{"compound": "Sn5SiGe6", "space_group": "P3m1, #156", "system": "-2% biaxial strain in the (11-20) plane", "method": "SevenNet-0+D3(BJ) (machine-learned potential)", "ΔE vs. the undeformed cell [meV/atom]": 3.909, "mean biaxial stress (tension positive) [GPa]": -1.128}
{"compound": "PtPdSi (platinum palladium silicide)", "space_group": "F-43m, #216", "method": "PBEsol", "average DOS within approximately ±0.2 eV of the Fermi level [states/eV per atom]": 0.483, "Fermi velocity averaged over the Fermi surface [10⁵ m/s]": 6.239}
{"compound": "lanthanum hexaboride", "space_group": "Pm-3m, #221", "system": "-1% biaxial strain in the (111) plane", "method": "r2SCAN", "average DOS within approximately ±0.2 eV of the Fermi level [states/eV per atom]": 0.126, "ΔE vs. the undeformed cell [meV/atom]": 2.386, "mean biaxial stress (tension positive) [GPa]": -3.564}
{"compound": "TaNbO5 (tantalum niobium oxide)", "space_group": "Pmm2, #25", "system": "+0.5% uniaxial strain along [001]", "method": "PBE", "V/N [A^3/atom]": 12.8}
{"compound": "germanium-IV", "method": "rSCAN", "average DOS within approximately ±0.2 eV of the Fermi level [states/eV per atom]": 0.134}
{"compound": "ordered LiTa0.5Nb0.5O3", "space_group": "R-3, #148", "system": "-1% biaxial strain in the (0001) plane", "method": "PET-MAD-S 1.6 (machine-learned potential)", "ΔE vs. the undeformed cell [meV/atom]": 1.588, "mean biaxial stress (tension positive) [GPa]": -2.401}
{"compound": "TiPt2S2Se4", "system": "sheet", "method": "PBE", "remark": "doubtful", "VBM depth below vacuum [eV]": 5.51}
{"compound": "NaInSi2O6 clinopyroxene", "expt.": "volume 11.59 Å³/atom (diffraction)", "method": "PBE", "V/N [A^3/atom]": 12.1}
{"compound": "Hf2ZrTiN4", "space_group": "P2/m", "system": "-2% biaxial strain in the (001) plane", "method": "PET-OMat-S (machine-learned potential)", "V/N [A^3/atom]": 11.1}
{"compound": "NbWS4 (niobium tungsten sulfide)", "system": "sheet", "method": "rev-vdW-DF2", "average DOS within approximately ±0.2 eV of the Fermi level [states/eV per atom]": 0.476}
{"compound": "InScZnO4", "space_group": "R3m", "method": "LDA", "low-frequency dielectric constant": 13.1}
{"compound": "LiAgIn2Te4 (lithium silver indium telluride)", "space_group": "I-4, #82", "method": "r2SCAN+D3(BJ)", "directionally averaged hole effective mass (harmonic mean) [m₀]": 0.303}
{"compound": "Au2PdInSn4", "space_group": "P2/m", "method": "r2SCAN", "V/N [A^3/atom]": 23.7}
{"compound": "ordered Cd0.5Zn0.5Se", "space_group": "P3m1, #156", "method": "PBEsol", "C33 [GPa]": 105.8, "C44 [GPa]": 16.82}
{"compound": "ordered In0.2Ga0.8As", "space_group": "Imm2, #44", "system": "+1% biaxial strain in the (001) plane", "method": "PET-OMat-S+D3(BJ) (machine-learned potential)", "V/N [A^3/atom]": 24.2}
{"compound": "PdHfO3 (palladium hafnium oxide)", "space_group": "R-3, #148", "method": "r2SCAN", "V/N [A^3/atom]": 12.5}
{"compound": "MgCo2O3 (magnesium cobalt oxide)", "space_group": "P3m1, #156", "system": "at 16 GPa", "method": "PBEsol", "magnetic moment [μB/atom]": 0.85}
{"compound": "intermetallic Mn2Ni", "space_group": "I4/mmm, #139", "method": "MEAM (force field)", "remark": "not the ground state", "lowest Γ-point phonon frequency excluding acoustic modes (imaginary reported as negative) [cm-1]": 132.4}
{"compound": "MgAl3B8", "space_group": "Pmmm", "system": "+3.6% biaxial strain in the (001) plane, other dimensions held", "method": "PBEsol", "mean nearest-neighbour distance [angstrom]": 1.977, "shortest B–neighbor distance in the first coordination shell [angstrom]": 1.740, "distance from boron to the furthest atom in its first coordination sphere [angstrom]": 1.827}
{"compound": "ZrTaWC3 (zirconium tantalum tungsten carbide)", "space_group": "P-3m1, #164", "system": "P-3m1 order with 33% unlike pairs", "method": "LDA", "calculated E_gap [eV]": 0.00}
{"compound": "PbGe", "space_group": "I-4m2", "method": "MACE-MPA-0 (machine-learned potential)", "heat of formation [eV per atom]": 0.27}
{"compound": "Si3GeO8", "space_group": "R-3", "system": "+1.5% biaxial strain in the (0001) plane", "method": "CHGNet 0.3.0 (machine-learned potential)", "V/N [A^3/atom]": 8.0}
{"compound": "ReSSe", "space_group": "P-3m1", "method": "optB88-vdW", "average DOS within approximately ±0.2 eV of the Fermi level [states/eV per atom]": 0.851, "G_Hill [GPa]": 20.22, "Hill Young's modulus E_H [GPa]": 52.87, "C11 [GPa]": 85.30, "C12 [GPa]": 35.84, "C13 [GPa]": 27.57}
{"compound": "intermetallic Fe2Ni5", "space_group": "C2/m, #12", "system": "+3% biaxial strain in the (001) plane", "method": "PBEsol", "calculated E_gap [eV]": 0.00}